β-lithium aluminide (Fd-3m)
functional: r²SCAN+rVV10
lattice constant a: 6.335 Å
expt.: a = 6.36 Å

HgTlCl3 (Pnma)
functional: PBE
remark: it relaxed far from the starting structure
lattice constant a: 10.109 Å
lattice parameter b: 4.541 Å
lattice constant c: 14.307 Å
expt.: a = 9.16, b = 4.355, c = 14.04 Å (powder X-ray diffraction, on the paper's own axes)

CsCl-type PdLu
functional: HSE06
lattice constant a: 3.443 Å
expt.: a = 3.415 Å (CsCl type)

Cu2CsI3 (Cmcm)
functional: AM05
lattice constant a: 10.183 Å
lattice parameter b: 13.675 Å
lattice constant c: 6.192 Å
expt.: a = 10.505, b = 13.147, c = 6.072 Å (diffraction, on the paper's own axes)

RTP (rubidium titanyl phosphate)
functional: PBE
lattice constant a: 13.136 Å
lattice parameter b: 6.594 Å
lattice constant c: 10.671 Å
expt.: a = 12.995, b = 6.518, c = 10.582 Å (diffraction, on the paper's own axes)

V2ZnBa2O8 (P21/c)
functional: BLYP
lattice constant a: 8.310 Å
lattice parameter b: 16.675 Å
lattice constant c: 6.214 Å
unit cell parameter beta: 90.17 degrees

Cr5Si3 (I4/mcm)
functional: RPBE
lattice constant a: 9.125 Å
lattice constant c: 4.611 Å
expt.: a = 9.16, c = 4.64 Å (tetragonal)

CdCl2-type cobalt chloride
functional: PBE
lattice constant a: 3.551 Å
lattice constant c: 20.013 Å
expt.: a = 3.544 Å (CdCl2 type)

YAP (yttrium orthoaluminate)
functional: HSEsol
lattice constant a: 5.291 Å
lattice parameter b: 7.310 Å
lattice constant c: 5.132 Å
expt.: a = 3.68 Å (perovskite, pseudocubic one-formula cell, on the paper's own axes)

cubic Laves phase Cr2Nb
functional: vdW-DF2
lattice constant a: 7.063 Å
expt.: a = 6.99 Å (MgCu2 type)

B20 RuGe
functional: r2SCAN
lattice constant a: 4.855 Å
expt.: a = 4.85 Å (cubic)

chalcopyrite lithium indium telluride (I-42d)
functional: revPBE
lattice constant a: 6.622 Å
lattice constant c: 12.926 Å
expt.: a = 6.418, c = 12.498 Å (chalcopyrite)

B33 HfPt (Cmcm)
functional: r²SCANh
lattice constant a: 3.346 Å
lattice parameter b: 10.349 Å
lattice constant c: 4.288 Å

pyrochlore neodymium zirconate
functional: MS2
lattice constant a: 10.669 Å
expt.: a = 10.678 Å (pyrochlore)

CdNa2Ge2Se6 (Cc)
functional: PBE+D3
lattice constant a: 7.489 Å
lattice parameter b: 13.216 Å
lattice constant c: 12.059 Å
unit cell parameter beta: 98.42 degrees

tetragonal barium carbide (I4/mmm)
functional: r²SCAN-L
lattice constant a: 4.353 Å
lattice constant c: 7.207 Å
expt.: a = 4.4, c = 7.04 Å (CaC2 type)